Compound & Space group & Case & Theory & Remark & Result & observed \\
\hline
intermetallic ThPb & R3̄m & - & MVS & doubtful & DOS within ~0.2 eV of EF 0.681 states/eV per atom; average Fermi velocity 5.305 10⁵ m/s & - \\
intermetallic Pd₃Au₃In₂ & Pmmm & uniaxial strain ε = -0.5% along [001] & r2SCAN & - & energy relative to the unstrained structure 0.129 meV atom⁻¹; σ (uniaxial, tension positive) -0.331 GPa & - \\
Pb₄Zn₂S₃Te₃ & P3m1 & at 3 GPa & r²SCANh & - & computed minimum vertical band gap 1.377 eV & - \\
Nb₂MoSe₄Te₂ & P3m1 & - & r²SCAN+rVV10 & - & computed energy gap 0.00 eV & - \\
Al₇As₃Sb₄ & R3m & - & r2SCAN & - & electron band mass 0.18 m0 & - \\
ZrSnMoO6 & Cm & - & PBEsol & - & DOS within ~0.2 eV of EF 0.202 states/eV per atom; spin polarization around the Fermi energy 55.92 %; largest local spin magnetic moment μ_spin 1.534 Bohr magnetons & - \\
Li₃CuBr₆ (lithium copper bromide) & R3 & - & r2SCAN & - & enthalpy of formation -1.21 eV/atom & - \\
TlCuSe & P63/mmc & - & PBEsol & without LO-TO splitting & highest Γ-point phonon frequency 212 1/cm & - \\
ScPd & Cmmm & - & r2SCAN & - & V/N 17.9 Å³ per atom & ScPd (Pm-3m): volume = 17.69 Å³/atom (diffraction) \\
beta-moly disilicide & P6₂22 & - & M06-SX & - & computed minimum vertical band gap 1.367 eV & - \\
LiAgAl₂Sn₂Se₈ & Imm2 & +1.5% axial strain along [001] at fixed cross-section & HSE06 & - & energy at which optical absorption first reaches 10 per micrometre 2.765 eV; reflectance (589 nm) 24.13 %; n at 589 nm 2.872; extinction coefficient at 589 nm 0.387; n at 193 nm 2.217; extinction coefficient at 193 nm 2.357 & - \\
Ta₄ZnSnC₂ (tantalum zinc tin carbide) & P6̄m2 & - & PET-OMAD-S (machine-learned potential) & - & V/N 14.6 Å³ per atom & - \\
R-13 (CClF₃) & Cmc2₁ & at 2 GPa & HSE06+D3 & - & computed minimum vertical band gap 8.801 eV & - \\
intermetallic MnRhZn₆ & Fm3̄m & - & r2SCAN & - & DOS within ~0.2 eV of EF 0.487 states/eV per atom; spin polarization around the Fermi energy -33.40 %; largest local spin magnetic moment μ_spin 3.339 Bohr magnetons & - \\
Ca₃CdO₄ (calcium cadmium oxide) & Pmmm & - & r2SCAN & - & enthalpy of formation -2.76 eV/atom & - \\
Nb2MnRu3 & P4/mmm & - & PBEsol & not the ground state & magnetization M 0.71 μ_B/atom & - \\